Crystal & Space group & System & Theory & Remark & Result & expt. \\
\hline
monoclinic Rb$_{2}$Na$_{2}$Pb$_{4}$SbAs$_{3}$ & Cm & under biaxial strain of +2% in the (001) plane, other dimensions fixed & DFT (PBEsol) & doubtful: the gap is so narrow that the bands may be inverted & hole mass (harmonic mean over directions) 0.398 m_e & - \\
C13H16Ru & P-1 & at 2 GPa & r²SCAN+D3(BJ)-ATM & - & volume 7.5 Å³ per atom & C13H16Ru (P-1) at ambient pressure: volume 8.54 Å³/atom (100 K, diffraction) \\